CrB-type MnB, -0.8% (010) biaxial strain by LDA (remark: doubtful: the pseudopotential, basis or grid may have caused an error) -> net magnetic moment μ 0.9 μ_B/atom [experimental value: unstrained MnB (Cmcm): saturation moment per atom 0.77 μB (10 K, vibrating-sample magnetometry)]
CoPd2Zn (P4mm, No. 99), +1.5% (001) biaxial strain by HSE06 -> net magnetic moment μ 0.6 μ_B/atom
MnFeIn (Pnma, No. 62) by HSE06 (remark: doubtful: it relaxed to a cell whose proportions differ from the given one's by over 8%) -> net magnetic moment μ 2.4 μ_B/atom
CrAu8 (I4/mmm, No. 139) by r2SCAN -> net magnetic moment μ 0.5 μ_B/atom
PuOF (P4/nmm) by PBEsol+SOC -> net magnetic moment μ 1.6 μ_B/atom
Co2AgCu (Cm, No. 8) by r2SCAN -> net magnetic moment μ 0.9 μ_B/atom
LiCrS2 (P-3m1), on the lattice of LiCrSe2 by WC -> net magnetic moment μ 0.8 μ_B/atom
RbMnC3N3 (Fm-3m, No. 225), keeping the CsMnC3N3 lattice by PBEsol -> net magnetic moment μ 0.1 μ_B/atom
Mn6NiBi2 (P-62m, No. 189), -3% (10-10) biaxial strain by HSE03 -> net magnetic moment μ 0.0 μ_B/atom
Tm3PbB (Pm-3m, No. 221) by MVS -> net magnetic moment μ 1.2 μ_B/atom
MnCoPt6Ni (Fmm2, No. 42) by HSE06 -> net magnetic moment μ 1.0 μ_B/atom
RuGaCl6 (R-3) by r2SCAN+D3(BJ) -> net magnetic moment μ 0.1 μ_B/atom